Simulation summary

[DSH] magnesium molybdate in C2/c, sulfur incorporated on the oxygen sublattice (2-fold site), on 1 of 24 sublattice sites: theoretical largest eigenvalue gap in the neighborhood of the Fermi level = 4.580 eV, theoretical HOMO-LUMO gap = 4.580 eV; vs observed: MgMoO4 (C2/m): optical gap = 4.97 eV (the energy at which the edge's Urbach tails converge, from 100 to 500 K, by optical absorption, on a single crystal)
[r²SCAN] Zr₄RhGe in I422, yttrium incorporated on the zirconium sublattice, on 1 of 16 sublattice sites: substitution energy = 0.42 eV
[vdW-DF3-opt1] Rh₂Ga₂Ge in P3̄m1, lead incorporated on the gallium sublattice, on 1 of 12 sublattice sites: DOS near E_F (about ±0.4 eV) = 0.481 states/eV per atom
[PBEsol] EuPdP (112̄0) surface in P6₃/mmc, thickness t = 4.1 Å: ⟨d_NN⟩ = 2.524 Å, height difference between the highest and lowest nuclei in the film = 2.104 Å, min. internuclear distance = 2.298 Å
[r²SCAN] CaPdZn2Ge in Imm2: unit-cell edge length a = 4.182 Å, unit cell dimension b = 4.253 Å, unit-cell edge length c = 10.47 Å, theoretical density = 6.238 g/cc, ⟨d_NN⟩ = 2.635 Å, min. internuclear distance = 2.468 Å
[PBEsol+DMFT] Rb₂VF₂Cl₄ in C2/m: largest long-lived d-shell local moment in the paramagnetic state = 1.064 Bohr magnetons, maximum short-time (τ = 0) d-shell moment = 1.589 Bohr magnetons
[r2SCAN+D3(BJ)-ATM] WRuCu₂Al₆ in Amm2, neutral ruthenium antisite on the aluminum site (site 3 of 6), 30-atom supercell, referenced to the pure elements: E_f = -0.67 eV
[HSE06] BaAgBi (100) surface in P4/nmm, thickness t = 10.0 Å: theoretical smallest direct gap = 0.437 eV
[optB88-vdW] Mg₄CuZn (100) surface in I422, thickness t = 16.4 Å (remark: doubtful: it includes the strain energy of another functional's geometry): E_surf = 0.93 J/m^2
[PBEsol] alpha-silver aluminum oxide (101̄0) surface, thickness t = 4.2 Å: E_vac − E_F = 5.59 eV
[optB88-vdW] V₃Rh₅ in Amm2, neutral vanadium antisite on the rhodium site (site 3 of 3), supercell size: 32 atoms, chemical potential limit: Rh-rich (remark: doubtful: it includes the strain energy of another functional's geometry): E_f = 1.83 eV
[r²SCAN] Sc2PdCuAl4 in Amm2, Nb substituting for Sc (next to 10 Al and 3 Cu), 1 in 8: unit-cell edge length a = 6.598 Å, unit cell dimension b = 4.133 Å, unit-cell edge length c = 9.704 Å, avg. dopant–NN distance (13 neighbors) = 2.982 Å, relative change in volume per atom = -1.257 %
[r²SCAN] epsilon-Cu3Sn in Pmmn: formation energy from the elements = 0.03 eV per atom; vs observed: formation enthalpy = -32.8 kJ/mol, or -0.085 eV/atom (orthorhombic Cu3Ti type)
[vdW-DF-C09] Ru₅Rh (101̄0) surface in R32, thickness t = 4.0 Å: DOS near E_F (about ±0.2 eV) = 1.608 states/eV per atom
[PBEsol+SOC] ZnTe in F-43m, Zr substituting for Zn, 1 in 16 (remark: doubtful: the moment doesn't fit the electron count, so bands are partly filled on this k-mesh): cell spin magnetic moment = 1.746 Bohr magnetons, largest atomic spin magnetic moment = 0.957 Bohr magnetons, maximum on-site orbital magnetic moment (absolute value) = 0.051 Bohr magnetons
[PBEsol] niobium mononitride in P6̄2m, titanium incorporated on the niobium sublattice (3-fold site), on 1 of 18 sublattice sites: substitution energy = -0.90 eV
[MACE-MPA-0 (machine-learned potential)] Cd₄Zn₄S₅Te₃ in P3m1, bromine incorporated on the sulfur sublattice (site 5 of 5), on 1 of 15 sublattice sites: substitution energy = -0.20 eV
[PBEsol] KCuBi₂S₄ in P2₁, calcium incorporated on the potassium sublattice, on 1 of 4 sublattice sites (remark: doubtful): substitution energy = -0.78 eV
[r²SCAN] MnAsS₄, neutral sulfur antisite on the arsenic site in a sheet, 36-atom supercell, referenced to the pure elements: E_f = 1.59 eV
[PBEsol] CsTlO₂ in C2/m: stiffness matrix element C44 = 24.54 GPa, Poisson's ratio from the Hill-averaged bulk and shear moduli = 0.352, longitudinal sound speed in the polycrystalline material = 3.652 km/s, polycrystalline transverse sound velocity = 1.744 km/s, Debye temperature Θ_D from the average sound velocity = 222.8 K
[HSE06] Cs₅AuP₂ in R3̄m: cell volume per atom = 38.6 Å^3/atom
[r²SCAN] Mn8Co4SiGe3 in P-43m: magnetic moment = 2.22 μB per atom
[N12-SX] digallium pentatelluride (101) surface in I4/m, thickness t = 20.6 Å: theoretical smallest direct gap = 1.768 eV; vs observed: Ga2Te5 (I4/m): smallest direct gap = 1.36 eV (film, optical absorption corrected for scattering)
[LDA] HfTi₂C₃ in I4/mmm (remark: doubtful: it includes the strain energy of another functional's geometry): formation energy from the elements = -0.95 eV per atom